Compound & Symmetry & experiment & Theory & Cell volume per atom [Å3/atom] \\
\hline
corundum-type Co$_4$Nb$_2$O$_9$ & - & volume 10.93 Å³/atom (297 K, diffraction) & r2SCAN+U & 10.9 \\
MoRuGa$_2$Si$_2$ & No. 22 & - & r2SCAN meta-GGA & 13.8 \\
ordered CsW$_3$Br$_{1.5}$Cl$_{5.5}$ & No. 146 & - & r2SCAN meta-GGA & 30.7 \\
ordered CdSn$_{0.5}$Ge$_{0.5}$P$_2$ & No. 82 & - & r2SCANh & 23.8 \\
CsIn(TeO$_3$)BrCl & No. 14 & - & r2SCAN meta-GGA & 24.6 \\
ZnCN$_2$ & No. 122 & volume 13.16 Å³/atom (293 K, diffraction) & r2SCAN meta-GGA & 13.1 \\
cubic K$_2$Sn$_2$O$_3$ & - & K2Sn2O3 (R-3m): volume 21.28 Å³/atom (diffraction) & r2SCAN+rVV10 & 20.2 \\
Tl$_3$GeO$_6$ & No. 36 & - & r2SCAN meta-GGA & 14.2 \\
BaCdGaF$_7$ & No. 15 & volume 13.90 Å³/atom (293 K, diffraction) & HSE06 hybrid DFT & 14.2 \\
Mn2NiBe & P4/nmm & - & r2SCAN meta-GGA & 11.6 \\
Pt$_3$O$_4$ & No. 223 & - & r2SCAN meta-GGA & 12.6 \\
Ca$_3$ZnAl$_2$Si$_3$ & No. 189 & - & r2SCAN meta-GGA & 22.1 \\